Computed values

DFT-PBEsol run on ScMgNO (Pbcm), pressurized to 4.5 GPa finished: volume per atom = 11.9 Å^3/atom
PET-OMAD-S (machine-learned potential) run on Ga2Al2PAs3 (F-43m) finished: volume per atom = 22.2 Å^3/atom
EAM (force field) run on Pt5W (P4/mmm), pressurized to 20 GPa finished: volume per atom = 14.4 Å^3/atom
BEEF-vdW run on Ba2PtCu (R3m) finished: volume per atom = 38.1 Å^3/atom
DFT-PBEsol run on Cr3HfC2N2 (C2/m) finished: volume per atom = 9.1 Å^3/atom
EAM (force field) run on AuPtCu7 (Imm2), (100) in-plane biaxial strain of +1.6% finished: volume per atom = 12.7 Å^3/atom
DFT-PBEsol run on Ni3P (I-4), under uniaxial strain of -2.4% in the [001] direction finished: volume per atom = 10.5 Å^3/atom [measured: unstrained Ni3P (I-4): volume = 10.98 Å³/atom (diffraction)]
MACE-MPA-0+D3(BJ) (machine-learned potential) run on C18H10Cl2O2S2 (P-1), at 2 GPa finished: volume per atom = 10.6 Å^3/atom [measured: C18H10Cl2O2S2 (P-1) at ambient pressure: volume = 11.20 Å³/atom (130 K, diffraction)]